Computed values

1. ZrGa₂Al(112) slab (#139): r²SCAN surface formation energy 1.38 J/m^2
2. NaInO₂ (#166): r²SCAN mass density 5.70 g/cm^3, decomposition energy (negative if stable) -171 meV/atom, atomisation energy per atom 4.17 eV per atom
3. InAs under +1% strain: GGA-PBEsol energy above the parent binary compounds 0.0 meV/atom
4. GaAs with 5% AlAs, doped with 10^16.8 cm⁻³ C, grown at 550 °C with anion share 0.65 and 10^−0.5 bar of hydrogen, annealed at 550 °C: VASP (PBEsol with hybrid band edges) (remark: in holes, at the solubility limit) log₁₀(doping limit/cm⁻³) 8.736
5. Y2Hf4Mo9Re3 (P-3m1), (0001) surface: GGA-PBE surface formation energy 2.05 J/m^2
6. 4H polytype of SiC containing 10^19.3 Al dopant atoms/cm³ after growth at 2175 °C in a 10^−1 bar hydrogen ambient with anion share 1: HSE06 defect energies in mass action (remark: hydrogen from H2 or its compound with the anion, whichever gives it the lower chemical potential; in holes, at the solubility limit) log₁₀(doping limit/cm⁻³) 19.33
7. ErCu₂Si₂ (#139): GGA-PBE (remark: 4f moments left out) net spin moment 0.00 Bohr magnetons per atom
8. SrLaCu2O6 (R32): r²SCAN mass density 6.64 g/cm^3, decomposition energy (negative if stable) 51 meV/atom, atomisation energy per atom 4.97 eV per atom, electronic density of states at the Fermi level N(EF) 0.22 per eV per atom
9. NbRh₃ (#194): GGA-PBE calculated energy gap 0.00 eV
10. CaLa₂PtGe₂ (#11): r²SCAN ωp,min over all directions 0.70 eV, highest Drude plasma frequency along any direction 1.58 eV, rms electron velocity at the Fermi level 1.96 10⁵ m/s, resistivity–mean free path product 90.0 10⁻¹⁶ Ω m², ρ × λ (best axis) 47.2 10⁻¹⁶ Ω m², resistivity scaling figure of merit ρ0 × λ (worst axis) 176.9 10⁻¹⁶ Ω m²
11. ZnTe with P impurities at 10^19.42 cm⁻³, grown at 600 °C under conditions corresponding to 0.3 on a scale from anion-poor (0) to anion-rich (1): our DFT code (r2SCAN) log10 of the hole concentration in cm⁻³ 19.42, thermal ionisation energy of the acceptor 0.0447 eV, supersaturation in energy terms -0.142 eV
12. AcCuSi (P-6m2): r²SCAN mass density 7.60 g/cm^3, decomposition energy (negative if stable) 8 meV/atom, atomisation energy per atom 4.62 eV per atom, electronic density of states at the Fermi level N(EF) 0.44 per eV per atom
13. NdPt₃B (#99): r²SCAN E_f -0.97 eV per atom
14. hR24-WB3 (R-3m): r²SCAN net spin moment 0.00 Bohr magnetons per atom
15. AgMg₂InTe₄ (#121), interstitial H atom: r2SCAN, against HSE06's band edges donor transition level below the conduction band minimum 0.73 eV, acceptor level above the VBM 1.27 eV, trap depth of the deepest defect level, relative to the nearest band edge 0.73 eV
16. PbInF₇ (#4): r2SCAN+rVV10 m*_DOS,e 0.48 m0, lightest principal electron mass 0.47 m0, m*e along the heaviest axis 0.51 m0, energy of the next band above the CBM at the same k-point, relative to the CBM 1.81 eV, hole density-of-states effective mass 15.16 m0, minimum eigenvalue of the hole effective-mass tensor 13.06 m0
17. Ni₃Zn/Co/Ni(111) heterostructure subjected to +2% strain at T = 210 °C: RPBE harmonic vibrations C–O stretching mode of atop-bound CO 2027 cm^-1
18. Al2(SeO3)3 (P63/m): r²SCAN mass density 3.90 g/cm^3, atomisation energy per atom 4.57 eV per atom
19. WS2: monolayer WS2 with 3 W removed, structure f7286e: our DFT code (PBEsol) ΔE vs. initial structure -1.14 eV
20. PaRu₃(110) slab (#221): GGA-PBE surface formation energy 2.15 J/m^2
21. YAlO₃ (#167): r2SCAN+rVV10 volume 10.0 Å3/atom [expt.: YAlO3 (P63/mmc): volume = 12.34 Å³/atom (diffraction)]
22. AgTe (#225): r²SCAN net spin moment 0.00 Bohr magnetons per atom
23. LaPt(202̄1) slab (#187): r2SCAN+rVV10 surface formation energy 0.82 J/m^2
24. Rb2PtH6 (Fm-3m), Ba on Rb's site: HSE defect acceptor ionization energy EA − EV calculated with HSE06 5.08 eV
25. MgO: MgO with 1 B and 1 N added, and 2 Mg and 1 O removed, in charge state −2, structure 0935db: r²SCAN ΔE vs. initial structure -0.94 eV
26. TaMoN (P4/nmm), (001) surface: GGA-PBE surface formation energy 1.22 J/m^2
27. NiGeSb (#29): r²SCAN E_f -0.02 eV per atom
28. V₅Sb₄ (#87): r²SCAN calculated energy gap 0.00 eV
29. Pd₄PbBi₂P (#44): r²SCAN volume 20.5 Å3/atom
30. GaP with 5×10¹⁶ cm⁻³ Mg at +0.6% strain: effective-mass theory with HSE06 parameters and dopant level, in ionisation statistics carrier freeze-out point 144 K
31. SmF₃ (#62): r²SCAN E_f -4.49 eV per atom [expt.: formation enthalpy = -1669 kJ/mol, or -4.325 eV/atom (298.15 K, calorimetry)]
32. GeO₂ grown in a hydrogen ambient (10^0 bar, 1100 °C, anion share 0.9) with Al at a doping level of 10^15.1 cm⁻³ and given a post-growth anneal at 1100 °C: HSE (33% exact exchange) with charged-cell correction (remark: hydrogen from H2 or its compound with the anion, whichever gives it the lower chemical potential) thermal ionisation energy of the acceptor 0.692 eV